RbCrF₆ (R3̄, #148) by r2SCAN → net magnetization 0.12 μ_B/atom
TiNbCo₆ (P4/mmm, #123) by r²SCAN+rVV10 (remark: doubtful) → net magnetization 0.84 μ_B/atom
Mg₃Y₂Mn (P4/mmm, #123) by PBEsol+SOC → net magnetization 0.55 μ_B/atom
LaCo2Si2 (I4/mmm), on the lattice of LaOs2Si2 by HISS → net magnetization 0.72 μ_B/atom
Sc₂CoIn (P4/mmm, #123), biaxially strained by -1.5% in the (100) plane by v2-sregTM → net magnetization 0.22 μ_B/atom
WNi₄ (R3̄m, #166) by AM05 → net magnetization 0.32 μ_B/atom
Cd₅Mn₃Se₄Te₄ (R3m, #160), constrained to the Cd₅Zn₃Se₄Te₄ lattice by r2SCAN → net magnetization 0.94 μ_B/atom
ZrCo₂Sb₂ (I4/mmm, #139) by r2SCAN → net magnetization 0.29 μ_B/atom
BaSr₂FeO₅ (Immm, #71) by OFR2 (remark: doubtful: the k-mesh, or the interpolation on it, may be too coarse) → net magnetization 0.31 μ_B/atom
FeRh₃Al₂ (P4/mmm, #123), uniaxial strain ε = -3% along [100] by optPBE-vdW → net magnetization 0.66 μ_B/atom
Fe6Co4NiPd (C2/m) by PBEsol → net magnetization 2.04 μ_B/atom
RbOsF₆ (R3̄, #148), constrained to the KOsF₆ lattice by r²SCANh → net magnetization 0.38 μ_B/atom
Heusler Co₂MnGa, uniaxial strain ε = -0.8% along [110] by r2SCAN → net magnetization 1.09 μ_B/atom [observed: unstrained Co2MnGa (L21 full Heusler (Cu2MnAl type), Fm-3m): saturation moment per atom = 1.012 μB (magnetometry)]
ZrMn₂O₆ (P3̄1m, #162) by AM05+U+SOC (remark: not the ground state) → net magnetization 0.67 μ_B/atom
gadolinium orthotantalate (GdTaO₄) (P2/c, #13), sheared by +1.5% between the [010] and [100] axes by PBEsol → net magnetization 1.17 μ_B/atom [observed: unstrained GdTaO4 (C2/c): saturation moment per atom = 1.147 μB (powder, saturating magnetisation at 2 K and 9 T)]
NiPbF₆ (R3̄, #148) by LDA → net magnetization 0.25 μ_B/atom
Ti₃AuN (Pm3̄m, #221) by r²SCAN+SOC → net magnetization 0.21 μ_B/atom
caesium hexafluoroosmate(V) (CsOsF₆) (R3̄m, #166) by SOGGA → net magnetization 0.38 μ_B/atom
Ta₂W₂Co (I4/mmm, #139) by HSE06 (remark: not the ground state) → net magnetization 0.36 μ_B/atom
vanadium(III) oxide chloride (VOCl) (C2/m, #12) by PBEsol → net magnetization 0.67 μ_B/atom
NaRhF6 (R-3) by SCAN+rVV10 → net magnetization 0.25 μ_B/atom
CrPb₂ (P6₂22, #180) by TASK (remark: not the ground state) → net magnetization 1.54 μ_B/atom
FeIr₃ (P4/mmm, #123) by AM05 → net magnetization 0.00 μ_B/atom
BaRuPb₂O₆ (R3̄, #148) by OFR2 → net magnetization 0.19 μ_B/atom
Mn₃Ge (P6₃/mmc, #194) by PBEsol+SOC → net magnetization 1.10 μ_B/atom [observed: Mn3Ge (D0_22, I4/mmm): saturation moment per atom = 0.23 μB (298 K, composition Mn3.4Ge)]
Co₂FeGa (P4/mmm, #123) by r²SCAN+rVV10 → net magnetization 1.28 μ_B/atom [observed: Co2FeGa (Fm-3m): saturation moment per atom = 1.292 μB]
Cs₂MoOF₅ (I4mm, #107), under biaxial strain of -3.6% in the (001) plane, other dimensions fixed by PBEsol → net magnetization 0.11 μ_B/atom
FeCo₂AlC (P4/mmm, #123) by PBEsol → net magnetization 0.19 μ_B/atom
Mn2As (P4/nmm), +1% uniaxial strain along [100] by r2SCAN → net magnetization 2.48 μ_B/atom
CaMgVI6 (P312), +2% biaxial strain in the (0001) plane by LDA → net magnetization 0.33 μ_B/atom
CaInVF₆ (P312, #149) by WC → net magnetization 0.22 μ_B/atom
BaMnGe (P4/nmm, #129), P = 1 GPa by r2SCAN (remark: doubtful: it relaxed to a cell whose proportions differ from the given one's by over 8%) → net magnetization 1.34 μ_B/atom